1. TbZrVO6 (space group P21/c): r2SCAN (remark: 4f moments left out) magnetic moment per atom 0.00 μB per atom
2. CeSm2Ru2 (space group C2/c), (221) surface: r2SCAN surface formation energy 0.92 J/m²
3. calcium hafnium oxide (Ca₃HfO₅) (space group C2/m, No. 12): r2SCAN ρ_calc 4.79 g cm⁻³, energy relative to the most stable decomposition products 72 meV/atom, crystal binding energy relative to isolated atoms 6.37 eV/atom
4. BCrMnO₄ (space group Pnma, No. 62): HSE06 calculated E_g^dir 3.11 eV, ρ_calc 4.66 g cm⁻³, energy relative to the most stable decomposition products 97 meV/atom
5. barium orthoborate (space group R-3c, No. 167), (0001)-oriented surface: r2SCAN surface formation energy 0.44 J/m²
6. vanadium oxide (V₃O₄) (space group I4₁md, No. 109): r2SCAN+U largest atomic magnetic moment 1.81 μB, saturation magnetisation μ_0M_s 0.00 T, min(E_non-FM) − E_FM -68 meV per magnetic atom
7. YCo₂Cu₃ intermetallic (space group P6/mmm, No. 191): PBEsol formation enthalpy -0.05 eV/atom
8. Cs₃SiTe₃ (space group C2/m, No. 12): r2SCAN bulk modulus K 13 GPa
9. scandium ruthenium nitride (ScRuN) (space group Amm2, No. 38): r2SCAN magnetic moment per atom 0.00 μB per atom
10. calcium niobium oxide (Ca₃NbO₅) (space group Cmc2₁, No. 36): r2SCAN average volume per atom 13.2 Å^3/atom
11. YAgTa2Te6 (space group Cm): r2SCAN+rVV10 ρ_calc 7.78 g cm⁻³, energy relative to the most stable decomposition products 128 meV/atom, crystal binding energy relative to isolated atoms 4.48 eV/atom, density of states at the Fermi energy 0.43 per eV per atom
12. chromium titanium fluoride (CrTiF₈) (space group I4₁/a, No. 88): r2SCAN+U+rVV10 calculated E_g^dir 1.54 eV
13. ruthenium iridium oxide (Ru₂IrO₇) (space group P2₁/c, No. 14): r2SCAN+rVV10 largest atomic magnetic moment 0.69 μB, saturation magnetisation μ_0M_s 0.00 T, magnitude of the spin polarization at the Fermi level 0.00 %, min(E_non-FM) − E_FM -16 meV per magnetic atom
14. ClNZn₂ (space group Pna2₁, No. 33): HSE06 calculated band gap 3.56 eV [measured: band gap = 3.21 eV]
15. BaGe₂O₄ (space group Pna2₁, No. 33): r2SCAN magnetic moment per atom 0.00 μB per atom
16. Cr3Fe3Ga2B (space group P-62m), double counting: fixed, bands: r2scan, kelvin: 600: r2SCAN+DMFT at 600 K with a fixed double counting share of the density of states projected onto magnetic ions at the poorer gap edge in dynamical mean-field theory (0 if there is no gap or a wide band sets it) 0.00 %
17. vanadium manganese carbide (VMn₅C₃) (space group P2/m, No. 10): r2SCAN (remark: the magnetic order is undecided) largest atomic magnetic moment 2.61 μB, saturation magnetisation μ_0M_s 1.60 T, magnitude of the spin polarization at the Fermi level 9 %, min(E_non-FM) − E_FM 0.0 meV per magnetic atom
18. TiAg₅Hg intermetallic (space group P4/mmm, No. 123): r2SCAN largest atomic magnetic moment 1.32 μB, saturation magnetisation μ_0M_s 0.00 T, magnitude of the spin polarization at the Fermi level 0.00 %, min(E_non-FM) − E_FM -23 meV per magnetic atom
19. Ba4TiIr2O12 (space group R-3m): r2SCAN calculated band gap 0.67 eV
20. barium zirconium oxide (Ba₂ZrO₄) (space group P2₁/c, No. 14): r2SCAN average volume per atom 16.9 Å^3/atom [measured: Ba2ZrO4 (I4/mmm): volume = 17.16 Å³/atom (diffraction)]
21. manganese cobalt nickel boride (MnCo₃Ni₄B₄) (space group P-3m1, No. 164): r2SCAN (remark: the magnetic order is undecided) magnetic moment per atom 0.27 μB per atom
22. copper oxide (Cu₃O₄) (space group Fm-3m, No. 225): SCAN largest atomic magnetic moment 0.23 μB, saturation magnetisation μ_0M_s 0.13 T, magnitude of the spin polarization at the Fermi level 98 %, min(E_non-FM) − E_FM 9 meV per magnetic atom
23. magnesium tetraborate (space group P6₁22, No. 178): HSE06 calculated band gap 9.20 eV
24. FeCoAl₂ intermetallic (space group P4/mmm, No. 123), (101)-oriented surface: r2SCAN surface formation energy 2.45 J/m²